* ThSi2 in P6/mmm: vdW-DF2 mean atomic volume 22 Å^3/atom [measured: volume 20.38 Å³/atom (diffraction)]
* NASICON-type RbTi2(PO4)3: AM05 mean atomic volume 13 Å^3/atom [measured: volume 12.97 Å³/atom (295 K, diffraction)]
* BiTeCl in P63mc, on the r2SCAN+rVV10 structure: G₀W₀@HSE06 calculated E_gap 2.2 eV [measured: band gap 0.77 eV (an absorption edge that doping may raise slightly, at 5 K, by infrared transmission, on thin flakes)]
* brucite Mg(OH)2 in P-3m1: DFT (r2SCAN) unit cell dimension a 3.149 Å, unit cell dimension c 4.678 Å [measured: a = 3.13, c = 4.74 Å (brucite)]